Computed values

Within TPSS, Ti (Fm-3m) is found to have a N(E) within ~0.2 eV of EF of 1.646 states/eV per atom, a mean magnitude of the group velocity on the Fermi surface of 3.503 10⁵ m/s, a G_VRH of 40.97 GPa, an E_VRH of 110.0 GPa, a C11 of 145.1 GPa and a C12 of 102.6 GPa. Experiment gives Ti (P63/mmc) a shear modulus of 44.8 GPa (polycrystal, annealed) and a Young's modulus of 110 GPa (approximate).

Cr2HfZrN4 (Cmmm) (-3% biaxial strain in the (001) plane) was studied in WC, where its N(E) within ~0.2 eV of EF equals 0.341 states/eV per atom, its spin polarization near the Fermi level equals 8.58 % and its maximum site-projected spin moment equals 2.504 Bohr magnetons.

MgCu2 intermetallic (P6/mmm, #191) was studied in PBE+D3(BJ) (remark: doubtful), where its N(E) within ~0.2 eV of EF equals 0.374 states/eV per atom and its mean magnitude of the group velocity on the Fermi surface equals 9.005 10⁵ m/s.

Within PW91, Na2Br3 (sodium bromide) (R-3c, #167) is found to have a N(E) within ~0.2 eV of EF of 0.836 states/eV per atom.

Within DFT-PBE, NbW2Mo2 intermetallic (Fmm2, #42) ((001) plane strained biaxially by +0.75%) is found to have a N(E) within ~0.2 eV of EF of 0.494 states/eV per atom, an energy difference ΔE with respect to the unstrained lattice of 2.312 meV atom⁻¹ and an average of the two in-plane principal stresses (tension taken as positive) of 3.043 GPa.

CuAl (P4/mmm) was studied in DFT-PBE, where its N(E) within ~0.2 eV of EF equals 0.314 states/eV per atom.

Within DFT-PBEsol, RuRhCo2 (P3m1) (-0.75% biaxial strain in the (0001) plane) is found to have a N(E) within ~0.2 eV of EF of 1.046 states/eV per atom, a mean magnitude of the group velocity on the Fermi surface of 3.686 10⁵ m/s, a spin polarization near the Fermi level of -6.34 %, a maximum site-projected spin moment of 1.670 Bohr magnetons, an energy difference ΔE with respect to the unstrained lattice of 2.440 meV atom⁻¹ and an average of the two in-plane principal stresses (tension taken as positive) of -4.267 GPa.

As3Se2S (P-3m1, #164) (external pressure of 15 GPa) was studied in PBE+D3(BJ), where its N(E) within ~0.2 eV of EF equals 0.439 states/eV per atom.

Within SCAN, LaCu2 (P6/mmm) is found to have a N(E) within ~0.2 eV of EF of 0.586 states/eV per atom and a mean magnitude of the group velocity on the Fermi surface of 5.723 10⁵ m/s.

GaCu2Zn (P4/mmm) was studied in DFT-PBE, where its N(E) within ~0.2 eV of EF equals 0.254 states/eV per atom, its mean magnitude of the group velocity on the Fermi surface equals 11.46 10⁵ m/s, its G_VRH equals 26.45 GPa, its E_VRH equals 73.36 GPa, its C11 equals 164.4 GPa and its C12 equals 54.74 GPa.

GaIn2NSb2 (P3m1, #156) was studied in DFT-PBE, where its N(E) within ~0.2 eV of EF equals 0.210 states/eV per atom, its G_VRH equals 19.57 GPa, its E_VRH equals 51.71 GPa, its C11 equals 70.15 GPa, its C12 equals 34.91 GPa and its C13 equals 31.98 GPa.

Within DFT-PBE, AgInSn intermetallic (Cm, #8) ((010) plane strained biaxially by -1%) is found to have a N(E) within ~0.2 eV of EF of 0.419 states/eV per atom and an average of the two in-plane principal stresses (tension taken as positive) of -0.693 GPa.

HgGa5 (P-6m2) was studied in revTPSS, where its N(E) within ~0.2 eV of EF equals 0.345 states/eV per atom.

Within DFT (LDA), NbTi4C2N3 (R3m, #160) is found to have a N(E) within ~0.2 eV of EF of 0.390 states/eV per atom.

HfTaC2 (P4/mmm) was studied in DFT-PBE, where its N(E) within ~0.2 eV of EF equals 0.272 states/eV per atom, its mean magnitude of the group velocity on the Fermi surface equals 7.881 10⁵ m/s, its G_VRH equals 210.6 GPa, its E_VRH equals 506.0 GPa, its C11 equals 547.8 GPa and its C12 equals 179.6 GPa. Experiment gives HfTaC2 (alloy, Fm-3m) a Young's modulus of 549 GPa (95.7% dense).

Within DFT-PBE, HfMo3N4 (P2/m) (+2.25% shear strain between [001] and [010]) is found to have a N(E) within ~0.2 eV of EF of 0.447 states/eV per atom, an energy difference ΔE with respect to the unstrained lattice of 3.867 meV atom⁻¹ and a shearing stress (τ) of 5.236 GPa.

Within DFT-r2SCAN, Cu2CoSn intermetallic (Fm-3m, #225) (remark: doubtful) is found to have a N(E) within ~0.2 eV of EF of 0.916 states/eV per atom, a mean magnitude of the group velocity on the Fermi surface of 3.062 10⁵ m/s and a spin polarization near the Fermi level of -69.70 %.

Within revTPSS, TiB (titanium boride) (Pnma, #62) ([001], [010] shear strain component = +4.5%) is found to have a N(E) within ~0.2 eV of EF of 0.487 states/eV per atom.

Cd3P2 (cadmium phosphide) (Pn-3m, #224) was studied in DFT (LDA), where its N(E) within ~0.2 eV of EF equals 0.135 states/eV per atom.

Within rSCAN, TaW intermetallic (Cmmm, #65) is found to have a N(E) within ~0.2 eV of EF of 0.750 states/eV per atom and a mean magnitude of the group velocity on the Fermi surface of 6.441 10⁵ m/s.

Within DFT-PBEsol, Ag6GaSn (Pmm2) (-1.5% biaxial strain in the (001) plane) is found to have a N(E) within ~0.2 eV of EF of 0.259 states/eV per atom and an average of the two in-plane principal stresses (tension taken as positive) of -2.061 GPa.

Within LAK, LaCuPb intermetallic (P63/mmc, #194) (remark: doubtful) is found to have a N(E) within ~0.2 eV of EF of 0.200 states/eV per atom.

Within MS2, delta′-NbN (P63/mmc symmetry prior to optimization) is found to have a N(E) within ~0.2 eV of EF of 0.191 states/eV per atom and a mean magnitude of the group velocity on the Fermi surface of 4.373 10⁵ m/s.

Within revPBE, IrPt2PdSi4 (Pm) is found to have a N(E) within ~0.2 eV of EF of 0.244 states/eV per atom.

Within DFT-PBE, AgHfS2 (silver hafnium sulfide) (R3m, #160) is found to have a N(E) within ~0.2 eV of EF of 0.409 states/eV per atom and a mean magnitude of the group velocity on the Fermi surface of 4.886 10⁵ m/s.

CrTi2VC4 (C2/m) (+1.6% biaxial strain in the (100) plane, other dimensions held) was studied in DFT-r2SCAN, where its N(E) within ~0.2 eV of EF equals 0.490 states/eV per atom, its energy difference ΔE with respect to the unstrained lattice equals 10.28 meV atom⁻¹ and its average of the two in-plane principal stresses (tension taken as positive) equals 10.75 GPa.

Within LDA (VWN), Ga3N2As (I-4m2) (-4.5% biaxial strain in the (100) plane) is found to have a N(E) within ~0.2 eV of EF of 0.128 states/eV per atom.

Within DFT-r2SCAN, Ti2Hf2CN3 (Cm, #8) ((001) plane strained biaxially by -0.8%) is found to have a N(E) within ~0.2 eV of EF of 0.342 states/eV per atom, an energy difference ΔE with respect to the unstrained lattice of 2.631 meV atom⁻¹ and an average of the two in-plane principal stresses (tension taken as positive) of -4.809 GPa.

VAl intermetallic (P4/mmm, #123) was studied in DFT-r2SCAN, where its N(E) within ~0.2 eV of EF equals 0.614 states/eV per atom and its mean magnitude of the group velocity on the Fermi surface equals 4.040 10⁵ m/s.

Within DFT-r2SCAN, AlGaNAs (P3m1, #156) is found to have a N(E) within ~0.2 eV of EF of 0.087 states/eV per atom.

Within DFT-PBEsol, In2Ti4CN (P-3m1, #164) (under uniaxial strain of -1.5% in the [11-20] direction) is found to have a N(E) within ~0.2 eV of EF of 0.410 states/eV per atom, an energy difference ΔE with respect to the unstrained lattice of 2.662 meV atom⁻¹ and an applied uniaxial stress (σ > 0 for tension) of -3.902 GPa.

Within PW91, ZrTiSi2 (P21/m) (+3% biaxial strain in the (100) plane) is found to have a N(E) within ~0.2 eV of EF of 0.298 states/eV per atom.